Computed values

HSE gives CdGeN2 [I-42d] a theoretical band gap of 2.11 eV.

HSE06+D3(BJ) predicts that an isolated sheet of SnZnO3 (bilayer, one layer rotated by 180°, O over deeper-lying O) has a theoretical band gap of 0.28 eV.

HSE predicts that orthorhombic Ga3InPNAs2 [Pmm2] (SL with (m, n) = (1, 1)) has a theoretical band gap of 0.54 eV.

r²SCAN gives TaMn2B [Cmcm] a theoretical band gap of 0.00 eV.

HSE predicts that Zn2SeS [P4/mmm] (3 + 3 superlattice) has a theoretical band gap of 0.00 eV.

BEEF-vdW gives rhombohedral Ni3Co3Ru2Ta2Ti2 [R3m] (SL with (m, n) = (1, 1)) a theoretical band gap of 0.00 eV.

HSE predicts that rhombohedral Zn4SeTe3 [R3m] has a theoretical band gap of 1.68 eV.

r²SCAN predicts that tetragonal GaAlFe4Ti2 [P4/mmm] (SL with (m, n) = (1, 1)) has a theoretical band gap of 0.00 eV.

GGA-PBEsol predicts that CaMg2Se3 [P-3m1] has a theoretical band gap of 2.24 eV.

HSE predicts that monoclinic Rh2K2SeS3 [Cm] has a theoretical band gap of 2.13 eV.

HSE gives cubic Au2Li [Fd-3m] a theoretical band gap of 0.00 eV.

When AlAgO2 (R-3m) is measured, the band gap is 3.2 eV (3-layer polytype, powder, diffuse reflectance). HSE gives delafossite AlAgO2 [R-3m] a theoretical band gap of 2.84 eV.